[r²SCAN+rVV10] C2H9N4O4P in Cc: single-crystal elastic constant C44 = 5.4 GPa, single-crystal elastic constant C55 = 12.6 GPa, single-crystal elastic constant C66 = 6.0 GPa, single-crystal elastic constant C15 = -6.4 GPa, single-crystal elastic constant C25 = -2.3 GPa, single-crystal elastic constant C35 = -6.2 GPa
[r²SCAN+rVV10] C32H32CuN2O10 in P-1: single-crystal elastic constant C24 = 1.2 GPa, single-crystal elastic constant C25 = -2.6 GPa, single-crystal elastic constant C26 = 25.6 GPa, single-crystal elastic constant C34 = -0.8 GPa, single-crystal elastic constant C35 = 1.1 GPa, single-crystal elastic constant C36 = -2.1 GPa
[r2SCAN] Pd3Pt12Cu in P4/mmm: free-carrier plasma frequency = 5.41 eV, RMS Fermi velocity = 3.50 ×10⁵ m/s, ρ_0λ product = 6.94 ×10⁻¹⁶ Ω m², minimum plasma frequency = 4.81 eV, maximum plasma energy ħω_p = 5.69 eV, ρ × λ (best axis) = 6.30 ×10⁻¹⁶ Ω m²
[r2SCAN] Y2Pd2Cu in Immm: Y 4d orbital occupancy per atom = 2.0, DOS-weighted average of E − E_F over occupied Y 4d states = -2.43 eV, Pd 4d orbital occupancy per atom = 9.3, DOS-weighted average of E − E_F over occupied Pd 4d states = -3.65 eV, Cu 3d orbital occupancy per atom = 9.7, DOS-weighted average of E − E_F over occupied Cu 3d states = -2.70 eV
[r2SCAN] Ca2Pt2InGe3 in Cm: calculated E_g^SOC = 0.00 eV
[r²SCAN+rVV10 shifted to the HSE06 gap] C8H14N4O4S2Zn in C2/c: RI at 589 nm (vibration direction 20° from a) = 1.70, index of refraction at 589 nm for light polarized 44° from the c-axis = 1.74, refractive index along the b axis at 589 nm = 1.77
[r2SCAN] HfCoPdZn in F-43m: volume per atom = 15.0 Å^3/atom
[r2SCAN] HfRuSi2 in Immm: reflectivity at 450 nm = 40 %, reflectivity at 550 nm = 43 %, reflectivity at 633 nm = 45 %, reflectivity at 650 nm = 45 %
[r2SCAN] CoNiSb4 in P2/m: density of states at the Fermi level with spin-orbit coupling = 0.26 per eV per atom
[r²SCAN+rVV10] AuSn2Se4 in Cc: PDOS(E_F) of gold 5d orbitals per eV per atom of Au = 0.090, PDOS(E_F) of tin 5s orbitals per eV per atom of Sn = 0.22, PDOS(E_F) of tin 5p orbitals per eV per atom of Sn = 0.037, PDOS(E_F) of selenium 4p orbitals per eV per atom of Se = 0.24
[r2SCAN] La2Mn2O3Se2 in I4/mmm: Néel transition temperature = 158 K, mean-field transition temperature T_MF = 518 K, Weiss constant θ = -892 K, spin-wave bandwidth = 52 meV, maximum magnon propagation speed = 15 km s⁻¹ [experiment: Néel temperature = 168.1 K (by neutron diffraction, on a powder)]
[r²SCAN+rVV10] RbAuBrCl2 in C2/m: Rb 4p orbital occupancy per atom = 6.0, barycentre of the filled part of the Rb 4p band referenced to the valence band edge E_v = -9.77 eV, Au 5d orbital occupancy per atom = 9.3, barycentre of the filled part of the Au 5d band referenced to the valence band edge E_v = -3.15 eV, Br 4p orbital occupancy per atom = 5.5, barycentre of the filled part of the Br 4p band referenced to the valence band edge E_v = -1.94 eV
[HSE06] RbPu(SO4)2 in P2/c: calculated E_g^dir = 3.68 eV
[r2SCAN] ScVPd6 in P4/mmm: fractional change in magnetic moment per fractional change in volume = 2.24, bulk modulus B = 170 GPa
[HSE06] Ca2La3Sb3O14 in R-3m: calculated bandgap = 4.29 eV
[r2SCAN] MnIrGe in P-62m: average Bader volume of Mn = 11.2 Å^3, average Bader volume of Ir = 19.7 Å^3, average Bader volume of Ge = 14.2 Å^3
[r2SCAN] La2Pd5P2 in P4/mmm: principal component of the electric field gradient at the phosphorus site = 8.46 ×10²¹ V/m², P quadrupolar asymmetry parameter η_Q = 0.00
[r2SCAN] W2Mo5Cr in P2/m: Fermi-level spin polarization = -12 %
[r2SCAN] BaCa4Au4 in P42/n: principal component of the electric field gradient at the barium site = 9.27 ×10²¹ V/m², Ba quadrupolar asymmetry parameter η_Q = 0.00, unsigned quadrupole coupling constant (QCC) of Ba = 52.9 MHz, highest NQR transition frequency for Ba = 26.4 MHz, principal component of the electric field gradient at the calcium site = -1.64 ×10²¹ V/m², Ca quadrupolar asymmetry parameter η_Q = 0.77
[r2SCAN] Sc4NiCu2Ag in R-3m: spectral width of the indefinite-permittivity range = 0.00 eV, average interband ε₂ between 800 and 2500 nm = 16
[r2SCAN] La3Ag3Ga2 in Cmcm: PDOS(E_F) of lanthanum 5d orbitals per eV per atom of La = 1.23, PDOS(E_F) of lanthanum 4f orbitals per eV per atom of La = 0.15, PDOS(E_F) of silver 4d orbitals per eV per atom of Ag = 0.094, PDOS(E_F) of gallium 4s orbitals per eV per atom of Ga = 0.045, PDOS(E_F) of gallium 4p orbitals per eV per atom of Ga = 1.24
[r2SCAN] Ti8Au2C3N3 in P-3m1: volume-normalized absorption cross section of a small nanosphere in water (400–700 nm) = 19 μm²/μm³, volume-normalized absorption cross section of a small nanosphere in water (700–1350 nm) = 4.5 μm²/μm³
[r2SCAN] AlB2-type CrB2: magnetic moment per atom = 0.00 Bohr magnetons per atom
[r2SCAN] ordered K1.5Na0.5ZnGe in Pm: principal component of the electric field gradient at the sodium site = 0.65 ×10²¹ V/m², Na quadrupolar asymmetry parameter η_Q = 0.76, unsigned quadrupole coupling constant (QCC) of Na = 1.63 MHz, highest NQR transition frequency for Na = 0.891 MHz, principal component of the electric field gradient at the zinc site = -13.9 ×10²¹ V/m², Zn quadrupolar asymmetry parameter η_Q = 0.18
[r²SCAN+U] maricite NaNiPO4 in Pnma: average Bader volume of Na = 7.5 Å^3, average Bader volume of Ni = 9.5 Å^3, average Bader volume of P = 2.7 Å^3, average Bader volume of O = 13.4 Å^3
[r²SCAN+rVV10] Fr2KAmCl6 in Fm-3m: principal component of the electric field gradient at the francium site = -0.84 ×10²¹ V/m², Fr quadrupolar asymmetry parameter η_Q = 0.00, principal component of the electric field gradient at the potassium site = 0.13 ×10²¹ V/m², K quadrupolar asymmetry parameter η_Q = 0.00, unsigned quadrupole coupling constant (QCC) of K = 0.189 MHz, highest NQR transition frequency for K = 0.095 MHz
[r²SCAN+U] KCoSnO4 in P2/m: energy separation between the two highest valence bands = 0.11 eV
[r²SCAN+rVV10] ordered TlI0.8Br0.2 in Immm: energy separation between the two highest valence bands = 0.06 eV
[r²SCAN+U] Ra2NpO2(PO4)2 in C2/m: magnetisation μ_0M = 0.047 T
[r2SCAN] GdBiF6 in Amm2: average net Bader charge per Gd atom = 2.39 e, average net Bader charge per Bi atom = 2.31 e, average net Bader charge per F atom = -0.78 e
[r2SCAN] CaPd2Ge in Pnma: interband ε_2 at 0.5 eV = 50, interband ε_2 at 0.75 eV = 36, interband ε_2 at 1 eV = 23, interband ε_2 at 1.25 eV = 17, interband ε_2 at 1.5 eV = 16, interband ε_2 at 2 eV = 16
[r²SCAN+U shifted to the HSE06 gap] K3CeNb2O8 in P-3m1: zero-frequency electronic refractive index = 1.75, optical dielectric constant = 3.06, n(589 nm) = 1.78, Δn (long-wavelength limit) = 0.067, birefringence (λ = 589 nm) = 0.070, Abbe no. = 42